crystal; symmetry; system; theory; theoretical bandgap energy [eV]; experiment
Li1 Ta1 Te2; P63/mmc, no. 194; -; HSE06; 0.89; -
InAl3AsPSb2; I212121; -; GW (G₀W₀@r²SCAN); 1.80; -
O6 Sc1 Ta1 Zr1; P42nm, no. 102; under 10 GPa; DD-RSH-CAM; 6.01; -
C2F3N; P21/c; at 1.5 GPa; HSE06+D3(BJ); 8.56; -
Co3 Ni1 Pd4; Pmm2, no. 25; uniaxially strained by -1% along [010]; HSE06; 0.00; -
infinite-layer LaNiO2; -; under 5 GPa; HSE06; 0.00; -
Al5 As4 Sb1; I-4, no. 82; uniaxially strained by +2.25% along [001]; DD-r²SCANH; 2.03; -
LiAgAlInS4; I-4; +0.75% shear strain between [001] and [100]; SG4; 1.82; -
Ag3 Nb1 Se3 Te1; R3m, no. 160; -; HSE06; 2.04; -
W2Mo2Se3Te5; Cm; at 2 GPa; r²SCAN+rVV10; 0.75; -
O6 Pt1 Sr2 Ti1; I4/m, no. 87; -; HSE06; 2.53; -
C3 Mo1 Ta1 Ti2; P-1, no. 2; -0.5% (010) biaxial strain; PBEsol; 0.00; -
Au3 Ni1 Ti4; P4/mmm, no. 123; -; v2-sregTM; 0.00; -
Sn3CuAu2; R-3c; -; rMS-RPBEl; 0.00; -
Al3 As3 In1 P1; Pmm2, no. 25; ε = -2.4% along [001], all other strain components zero; PBEsol; 1.18; -
Ge1 Mn2; P63/mmc, no. 194; +2.25% (0001) biaxial strain; PBEsol+DMFT; 0.00; -
S1 Se1 Ta1; -; freestanding sheet, uniaxially strained by +3% along a shortest lattice vector; r²SCAN; 0.00; -
As1 C1 Nb1 Zr1; P-3m1, no. 164; -1.2% (10-10) biaxial strain; PBEsol; 0.00; -
Pt1 Si4; Ccce, no. 68; -; v2-sregTM; 0.00; -
Ga1 O6 Sc1 W1; P-31c, no. 163; -; HSE06; 4.13; -
Au2 Cu1 Ga1; P4/mmm, no. 123; -; HSE06; 0.00; -
Co2 Ta1 V1; P21/m, no. 11; under 12 GPa; PBEsol; 0.00; -
Be1 Mg1 Se4 Zn2; Fmm2, no. 42; -; PBE0; 3.78; -
Ag2 Au1 Sn3; P63/mmc, no. 194; -; WC; 0.00; -
tetragonal YOF; -; -; HSE06; 6.70; YOF (R-3m): band gap = 7.2 eV (powder)
O4 Sc2 Sr1; Ama2, no. 40; -; r²SCANh; 4.78; -
WMo2Co2; I4mm; -; WC; 0.00; -
Nb5Mo3; P4/mmm; -; HSE06; 0.00; -
L10 AuCu; -; -; optB88-vdW; 0.00; -
Mo1 S3; Pnma, no. 62; under biaxial strain of +2.4% in the (001) plane, other dimensions fixed; rev-vdW-DF2; 0.67; -
Hg1 S1 Se5 Zn5; R3, no. 146; same cell size and shape as Cd5HgSSe5; HSE06; 1.23; -
Al2 As1 Sb1; Aem2, no. 39; same cell size and shape as Ga2AsSb; HSE06; 1.63; -